Crystal, Space group, Case, Theory, Remark, Volume [Å³ per atom], experiment
titanium ruthenium rhodium germanide (TiRuRhGe), F-43m, -, r²SCAN, -, 14.1, -
tin phosphide (Sn3P4), P-43m, -, r²SCAN, -, 25.3, -
IrTeI, P3m1, -, HSE06+D3(BJ), doubtful: it relaxed to a cell whose proportions differ from the given one's by over 8%, 25.0, -
ordered Ti0.5Zr0.5WSi, I4mm, -, r2SCAN+SOC, -, 16.5, -
potassium gold iodide (K5AuI4), C2/m, -, PBEsol, -, 41.7, -
beryllium zinc selenide (BeZnSe2), P-4m2, -, r²SCAN, -, 19.9, -
Cr2FeAl intermetallic, Pmmm, +2.4% biaxial strain in the (001) plane, PBEsol, doubtful, 11.9, -
double perovskite NbAlSr2O6, -, -, B1WC, -, 11.5, -
francium silver copper selenide (FrAgCu2Se2), C2/m, -1% biaxial strain in the (010) plane, r²SCAN, -, 31.8, -
silver copper indium telluride (AgCuIn2Te4), I-42m, -, r²SCAN, -, 32.1, -
B27 TiSi, -, -0.8% biaxial strain in the (100) plane, r²SCAN, -, 14.6, -
hexagonal FeGe, P6/mmm, -, r²SCAN, -, 14.8, FeGe (P213): volume 12.89 Å³/atom (diffraction)
cubic MgO2, -, +1.5% uniaxial strain along [001], r²SCAN, -, 9.5, -
vanadium selenide (VSe), P6_3/mmc, -0.8% biaxial strain in the (0001) plane, r²SCAN, not the ground state, 19.1, unstrained VSe (P63/mmc): volume 16.59 Å³/atom (diffraction)
Ti6HfNb2In3 intermetallic, Cmmm, -, TM, -, 18.4, -
In5N2PAs2, R3m, +0.8% biaxial strain in the (0001) plane, PET-OMAD-S (machine-learned potential), -, 22.4, -
CuCsPo, P4/nmm, -, PET-MAD-S 1.6 (machine-learned potential), -, 34.1, -
Ca3NBi, P6_3/mmc, -, OFR2, -, 24.3, Ca3NBi (Pm-3m): volume 23.36 Å³/atom (diffraction)
MgZrAuAg, F-43m, -, mBEEF, -, 18.5, -
rubidium copper sulfide (RbCuS), P6_3/mmc, -, vdW-DF-cx, -, 22.8, -
C40 TaGe2, -, -, PET-MAD-S 1.6 (machine-learned potential), -, 15.9, volume 15.79 Å³/atom (diffraction)
yttrium ruthenium oxide (YRuO3), Pnma, -, PBEsol, -, 11.2, -
MgSc2HfN4, P2/m, +3% uniaxial strain along [100], r²SCAN, -, 11.5, -
Ge3Pb2C3, Fmm2, -, MACE-MPA-0 (machine-learned potential), -, 17.3, -